DFT results

formula; space group; case; functional; volume [Å^3/atom]; lab value
Cr2CN; #166; ↑↓↑↓ spin stacking of (0001) planes; GGA-PBE; 8.8; -
Mg4GeSiO8; P3m1; +1.5% biaxial strain in the (0001) plane; rigid-ion Morse (force field); 11.4; -
NbCrAlC; #187; (11-20) biaxial strain, ε = +1.6%; optB88-vdW; 13.4; -
ordered In0.8Al0.2Sb0.2As0.8; #8; -; GGA-PBEsol; 28.3; -
SnSi3C4; Amm2; -0.8% uniaxial strain along [100]; SevenNet-l3i5 (machine-learned potential); 11.8; -
PbGe; #194; at p = 4.5 GPa; GGA-PBE; 24.9; -
KLaSn2O6; #25; -; MACE-MPA-0 (machine-learned potential); 13.8; -
fluorite CdF2; Fm-3m; -; PET-OMat-S (machine-learned potential); 13.8; volume = 13.03 Å³/atom (diffraction)
In5AlP4As2; #8; -; PET-OMAD-S (machine-learned potential); 25.4; -
NiSi2; #225; -3% strain applied along the [001] axis; RPBE; 13.6; unstrained NiSi2 (Fm-3m): volume = 13.17 Å³/atom (diffraction)
TiSn3S2Se6; #156; -; PBE+D3(BJ); 23.8; -
LaPbAlZrO6; #216; -; r²SCAN; 12.5; -
LiF; -; -; PBE+D3; 8.1; volume = 8.17 Å³/atom (diffraction)
ordered GeS0.2Te0.8; #139; at p = 2 GPa; PET-OMat-S (machine-learned potential); 24.9; -
Ru3CoAl6; #156; +0.5% strain applied along the [1-100] axis; GGA-PBEsol; 14.8; -
ScIrSi3; I4mm; -; GGA-PBEsol; 16.1; -